With DFT (r2SCAN), we obtain for neutral Pt$_\text{Sb}$ (site 2 of 3) in tetragonal Sr$_2$PtNi$_3$Sb$_4$ in #115 (30-atom simulation cell) a mean radial displacement of the defect's first coordination shell (positive outward) of -0.013 Å and a maximum displacement of a host atom from its unrelaxed position of 0.116 Å. Calculations on Ga substituting for Si in Zn2SiO4-V in Imma (1 in 4) with PBEsol+D3(BJ) (remark: doubtful) yield a calculated largest E$_g$ near the Fermi energy of 2.485 eV. When undoped Zn2SiO4 (willemite, R-3) is measured, the band gap is 5.4 eV. Calculations on a (110) slab of tetragonal Pt$_3$Pd$_2$ in #139 (d$_{slab}$ = 7.8 Å) with DFT (r2SCAN) yield a density of states within about 0.2 eV of the Fermi energy of 1.626 states/eV per atom. Calculations on Hg$_\text{In}$ (site 1 of 3) in orthorhombic La$_2$RhIn$_8$ in #65 (substitution level 1/24) with PET-OMAD-S (machine-learned potential) yield an energy of substitution of -0.05 eV. Calculations on a (010) slab of monoclinic Ga$_2$AlB$_2$As$_5$ in #8 (d$_{slab}$ = 5.6 Å) with TM yield an electron affinity (EA) of 4.95 eV. With revTPSS, we obtain for Nb2VIr5 in Amm2 a density of states within about 0.4 eV of the Fermi energy of 0.726 states/eV per atom, a degree of spin polarisation around E$_F$ of 6.67 % and a largest local spin magnetic moment μ$_{spin}$ of 0.771 μ_B. With HISS+SOC, we obtain for tetragonal SrAg$_4$ in #139 a density of states within about 0.2 eV of the Fermi energy of 0.301 states/eV per atom. With SOGGA, we obtain for the (101) surface of AgSn4 in P4/nbm (6.6 Å film) an E$_{vac}$ − E$_F$ of 4.11 eV. Calculations on P substituting for N in InN in F-43m (1 in 16) with DFT (r2SCAN) yield an energy of substitution of 0.43 eV. Calculations on a neutral Pt-on-Ir antisite in BaPtIrGe2 in I-4m2 (25-atom cell, from the pure elements) with DFT (r2SCAN) (remark: doubtful: it includes the strain energy of another functional's geometry) yield a defect formation enthalpy ΔH$_f$ of 0.01 eV. With DFT (r2SCAN), we obtain for triclinic ordered Zn$_{0.25}$Cd$_{0.75}$SnAs$_{1.5}$Sb$_{0.5}$ in #1 a calculated band-gap energy of 0.00 eV. With hybrid DFT (HSE06), we obtain for Te$_\text{Se}$ in cubic ordered Mg$_{0.25}$Zn$_{0.75}$Se in #215 (substitution level 1/16) (remark: doubtful: it includes the strain energy of another functional's geometry) an energy of substitution of 0.72 eV. With MEAM (force field), we obtain for rhombohedral Co$_3$Ni in #166 an average volume per atom of 11.0 Å3/atom. With r2SCAN+SOC, we obtain for Nb$_\text{Zr}$ in rhombohedral Hf$_2$ZrC$_2$ in #166 (substitution level 1/7) a density of states within about 0.4 eV of the Fermi energy of 0.461 states/eV per atom. With vdW-DF-cx, we obtain for neutral V$_\text{As}$ (next to 4 In) in tetragonal ordered In$_{0.8}$Ga$_{0.2}$As in #82 (40-atom simulation cell) a calculated largest E$_g$ near the Fermi energy of 0.562 eV and a calculated E$_{gap}$ (HOMO-LUMO) of 0.000 eV. As measured, In0.8Ga0.2As (alloy, zinc blende, F-43m) has a band gap of 0.55 eV (film, 77 K, photoluminescence). Calculations on neutral F$_\text{i}$ in monoclinic ordered AlP$_{0.8}$As$_{0.2}$ in #8 (relative to the pure elements, supercell of 50 atoms) with vdW-DF2 (remark: doubtful: it includes the strain energy of another functional's geometry) yield a defect formation enthalpy ΔH$_f$ of -2.14 eV.